Simulation summary

When La<sub>2</sub>Ag<sub>4</sub>SnGa (space group #166) is calculated with LDA, the computed energy band gap is 0.00 eV.

We ran PW91 on Mo<sub>2</sub>Ru<sub>3</sub> (space group #166) (-1% biaxial strain in the (10-10) plane) and found that its near-Fermi-level density of states (DOS, window half-width ≈ 0.2 eV) is 1.240 states/eV per atom.

When ordered Zr<sub>0.5</sub>Ti<sub>0.5</sub>N (space group #166) (+1.5% biaxial strain in the (0001) plane) is calculated with r2SCAN, the near-Fermi-level density of states (DOS, window half-width ≈ 0.2 eV) is 0.353 states/eV per atom.

When ordered Cd<sub>0.4</sub>Hg<sub>0.4</sub>Zn<sub>0.2</sub>Se (space group #44) is calculated with Stillinger-Weber (force field) (remark: without LO-TO splitting), the maximum zone-center phonon frequency (no LO-TO splitting) is 303 1/cm.

In the lab, PbTiO3 (P4mm) shows a volume of 12.63 Å³/atom (diffraction). When tetragonal lead titanate is calculated with MACE-MPA-0+D3(BJ) (machine-learned potential), the average volume per atom is 13.0 Å³/atom.

We ran SevenNet-0 (machine-learned potential) on Sc<sub>2</sub>O<sub>2</sub>Se (space group #139) and found that its average volume per atom is 15.0 Å³/atom.

When MgCdHg<sub>3</sub>ZnTe<sub>6</sub> (space group #1) (+1.2% uniaxial strain along [010]) is calculated with r2SCAN, the computed minimum direct energy gap is 0.528 eV.

We ran PBEsol on zirconia (ZrO<sub>2</sub>) (space group #60) and found that its hole effective mass (harmonic mean over directions) is 2.007 m_e and its frequency of the highest optical mode at Γ in the computed cell is 755.9 1/cm.

When Sr<sub>2</sub>RuNbO<sub>6</sub> (space group #123) (at 1.5 GPa) is calculated with SevenNet-0 (machine-learned potential), the average volume per atom is 13.1 Å³/atom.

When La<sub>5</sub>Os<sub>3</sub>FeO<sub>16</sub> (space group #2) is calculated with PBE+U, the average volume per atom is 13.2 Å³/atom.

In the lab, FeSi (P213) shows a highest zone-centre phonon of 466 cm⁻¹ (cubic, single crystal, 20 K, infrared reflectivity with Kramers-Kronig analysis). We ran PBE on epsilon-FeSi (space group P213) (remark: without LO-TO splitting) and found that its maximum zone-center phonon frequency (no LO-TO splitting) is 466 1/cm.

We ran PBE on NiCuSe<sub>2</sub>S<sub>2</sub> (space group #10) (+4.5% shear strain between [010] and [100]) and found that its near-Fermi-level density of states (DOS, window half-width ≈ 0.2 eV) is 0.594 states/eV per atom, its ΔE vs. the undeformed cell is 1.320 meV atom⁻¹ and its shear stress σ<sub>s</sub> is 0.485 GPa.

When LiLaTi<sub>2</sub>O<sub>6</sub> (space group #121) (at 9 GPa) is calculated with r2SCAN, the length of lattice vector a is 5.296 Å, the cell parameter along the c axis is 7.685 Å, the crystal density is 5.202 g/cm^3, the mean nearest-neighbor separation is 2.018 Å, the shortest La–X distance (X in the first shell) is 2.459 Å and the maximum first-shell La–neighbour separation r<sub>max</sub> is 2.648 Å.

When Ba<sub>2</sub>TiVO<sub>6</sub> (space group #123) is calculated with PBE, the E<sub>form</sub> is -2.90 eV atom⁻¹.

When ordered W<sub>0.5</sub>Mo<sub>0.5</sub>S<sub>0.75</sub>Se<sub>1.25</sub> (space group #156) (-1.5% biaxial strain in the (0001) plane) is calculated with PET-OMat-S+D3(BJ) (machine-learned potential), the average volume per atom is 18.5 Å³/atom.

When TiMo (space group #65) (+2.4% shear strain between [100] and [010]) is calculated with PET-MAD-S 1.6 (machine-learned potential) (remark: without LO-TO splitting), the maximum zone-center phonon frequency (no LO-TO splitting) is 235 1/cm.

We ran LDA on CSi<sub>3</sub> (space group #115) and found that its average volume per atom is 14.5 Å³/atom.

We ran PBEsol on Zr<sub>5</sub>Al<sub>2</sub>C<sub>3</sub> (space group #166) (-1.5% biaxial strain in the (0001) plane) and found that its length of lattice vector a is 3.253 Å, its cell parameter along the c axis is 51.92 Å, its crystal density is 5.718 g/cm^3, its mean nearest-neighbor separation is 2.411 Å, its shortest Zr–X distance (X in the first shell) is 2.225 Å and its maximum first-shell Zr–neighbour separation r<sub>max</sub> is 2.349 Å.

We ran PBE+D3(BJ) on ordered K<sub>0.5</sub>Li<sub>0.5</sub>Te (space group #194) (at 1.5 GPa) and found that its average volume per atom is 31.2 Å³/atom.

We ran LDA on ordered Mg<sub>0.5</sub>Cd<sub>0.5</sub>S (space group #166) (-1.5% biaxial strain in the (0001) plane) and found that its electron effective mass m* is 0.27 m_e.

We ran PBE+D3(BJ) on AlB<sub>5</sub>P<sub>6</sub> (space group #38) (at 2 GPa) and found that its length of lattice vector a is 6.495 Å, its cell parameter along the b axis is 3.262 Å, its cell parameter along the c axis is 17.45 Å, its crystal density is 2.398 g/cm^3, its mean nearest-neighbor separation is 1.875 Å and its shortest B–X distance (X in the first shell) is 1.778 Å.

We ran PBEsol on a sheet of VSSe and found that its mean nearest-neighbor separation is 2.369 Å, its thickness t measured between outermost atomic centres is 3.041 Å, its length of lattice vector a is 3.198 Å and its mean bond length between the V site and its 6 nearest neighbours is 2.393 Å.

When CuAu-ordered GaAlAs2 (space group P-4m2) is calculated with GW (G₀W₀@LDA), the computed minimum direct energy gap is 1.276 eV.

When ordered In<sub>0.75</sub>Ga<sub>0.25</sub>Te<sub>0.25</sub>Se<sub>0.75</sub> (space group #156) is calculated with PET-MAD-S 1.6+D3(BJ) (machine-learned potential), the modulus of rigidity (Hill average) is 15.41 GPa, the polycrystalline Young's modulus (Hill) is 39.02 GPa, the single-crystal elastic constant C11 is 69.14 GPa, the single-crystal elastic constant C12 is 21.38 GPa, the single-crystal elastic constant C13 is 10.95 GPa and the single-crystal elastic constant C33 is 38.72 GPa.

We ran Tersoff (force field) on SiGe (space group Cm) and found that its average volume per atom is 21.3 Å³/atom.

When ordered In<sub>0.5</sub>Ga<sub>0.5</sub>Sb<sub>0.5</sub>As<sub>0.5</sub> (space group #156) is calculated with PBEsol+D3(BJ), the near-Fermi-level density of states (DOS, window half-width ≈ 0.2 eV) is 0.124 states/eV per atom.

We ran LDA (VWN) on Mn3PtAu2Sb3 (space group P3m1) and found that its near-Fermi-level density of states (DOS, window half-width ≈ 0.2 eV) is 0.371 states/eV per atom, its spin polarization ratio near the Fermi energy is -11.12 % and its maximum site-projected spin moment is 3.969 μ_B.

We ran r²SCAN+D3(BJ) on Sn2PbSi (space group P3m1) (at 4.5 GPa) and found that its near-Fermi-level density of states (DOS, window half-width ≈ 0.2 eV) is 0.188 states/eV per atom and its average band velocity magnitude at E<sub>F</sub> is 4.731 10⁵ m/s.

Measurements on unstrained NaPb3 (Pm-3m) find a volume of 29.13 Å³/atom (diffraction). When NaPb<sub>3</sub> (space group #123) (-1.5% biaxial strain in the (110) plane) is calculated with PBEsol, the average volume per atom is 28.2 Å³/atom.

When RuSi<sub>2</sub> (space group #225) (on the lattice of CoSi2) is calculated with PBEsol, the mean nearest-neighbor separation is 2.301 Å and the mean bond length between the Ru site and its 8 nearest neighbours is 2.301 Å.

We ran SevenNet-l3i5 (machine-learned potential) on cubic CaVO<sub>3</sub> (space group #221) and found that its average volume per atom is 11.4 Å³/atom.

We ran PBE on a freestanding sheet of Sn<sub>2</sub>NBr and found that its length of lattice vector a is 3.682 Å, its cell parameter along the b axis is 4.742 Å, its mean nearest-neighbor separation is 2.386 Å, its thickness t measured between outermost atomic centres is 8.629 Å, its shortest N–X distance (X in the first shell) is 2.228 Å and its maximum first-shell N–neighbour separation r<sub>max</sub> is 2.290 Å.